Simulation summary

formula  symmetry  case  theory  remark  net spin moment [μB/atom]  experimental value
MoW2VS8  P3m1, #156  at p = 1 GPa  PBE+D3(BJ)  -  0.1  -
WVSe4  -  2D sheet, biaxial strain ε∥ = +2%  LDA  -  0.0  -
V3CuLiO7  P2_1/m, #11  -  PBE+U  -  0.2  -
CoNiCu2  R-3m  -  PBEsol  -  0.4  -
cubic SRO  -  -  rSCAN  -  0.4  SrRuO3 (Pnma): net moment 0.324 μB/atom (roughly, extrapolated to 0 K, by SQUID magnetometry, on a single crystal)
AlRuLa2O6  R-3, #148  -1% uniaxial strain parallel to [0001]  LDA (VWN)  -  0.1  -
ordered CrTa0.5Nb0.5O4  Imm2, #44  -  HSE06  -  0.5  -
PdPtFeMn  P4mm, #99  -  PBE  not the ground state  1.0  -
ReCu2Br6  -  2D sheet  PBE  -  0.3  -
MnSO4  Cmcm  +1.5% biaxial strain in the (100) plane, other dimensions held  PBE  -  0.8  -
VRuLa2O6  P4/mmm, #123  at p = 2.5 GPa  PBE  doubtful  0.1  -
lutetium chromite  Pnma, #62  -  PBE+U  not the ground state  0.6  -